First-principles data

BaMg3 in Fm-3m; PET-MAD-S 1.6 (machine-learned potential); mean atomic volume: 31.0 A^3/atom
BaScAu in #129; MACE-MPA-0 (machine-learned potential); mean atomic volume: 30.9 A^3/atom
BaBiSb in #15; MACE-MPA-0 (machine-learned potential); mean atomic volume: 35.3 A^3/atom
Heusler ZrPd2In; PBEsol; mean atomic volume: 17.4 A^3/atom
rock-salt SrO in Fm-3m; WC; mean atomic volume: 16.9 A^3/atom; vs lab value: volume 14.99 Å³/atom (diffraction)
BaCu2O3 in #10; PBEsol (remark: doubtful: it relaxed to a cell whose proportions differ from the given one's by over 8%); mean atomic volume: 14.6 A^3/atom
Zr3NbTa2Au4 in Amm2; r²SCAN; mean atomic volume: 19.0 A^3/atom
Cr4AuGaC2 in P-6m2; PBEsol; mean atomic volume: 11.1 A^3/atom